DFT results

Q: What does SevenNet-l3i5 (machine-learned potential) give for B2 rhodium aluminide [#221]?
A: The VRH shear modulus G is 48.39 GPa, the E_VRH is 134.3 GPa, the elastic stiffness coefficient c11 is 224.3 GPa, the elastic stiffness coefficient c12 is 187.2 GPa, the elastic stiffness coefficient c44 is 89.93 GPa and the polycrystalline Poisson's ratio ν (Hill average) is 0.388.

Task: estimate the PET-OMat-S (machine-learned potential) result for trigonal CuNiIr [#156].
Answer: mean atomic volume 13 Å3/atom

Task: estimate the GGA-PBEsol result for tetragonal Re2CuNaO8 [#82] (remark: doubtful).
Answer: harmonic average of the effective mass of holes over crystal directions 5.491 m0

Task: estimate the r²SCAN0 result for Ba2ZrSnO6 [Fm-3m] (on the lattice of Ba2TiSnO6).
Answer: theoretical electronic band gap 7.7 eV
As measured, unstrained BaZr0.5Sn0.5O3 (alloy, Pm-3m) has a band gap of 4.2 eV (UV-vis diffuse reflectance at room temperature).

Task: estimate the GGA-PBEsol result for rhombohedral Al2Ga3InP6 [#146] (under uniaxial strain of +1% in the [1-100] direction, other dimensions fixed).
Answer: effective mass of electrons 0.14 m0

Task: estimate the GGA-PBE result for cubic In2Sc6CN [#225].
Answer: lattice constant a 9.021 Å, volumetric mass density 4.754 g/cc and average nearest-neighbour interatomic distance 2.439 Å

Q: What does GGA-PBE give for monoclinic NiCo2FeB4 [#6] (ε_[010] = +2%, uniaxial) (remark: doubtful: the gap is so narrow that the bands may be crossed or inverted)?
A: The theoretical electronic band gap is 0.0 eV.

Task: estimate the GGA-PBEsol result for rhombohedral AlInSb2 [#160].
Answer: lattice constant a 4.484 Å, lattice parameter c 21.97 Å, volumetric mass density 5.017 g/cc and average nearest-neighbour interatomic distance 2.707 Å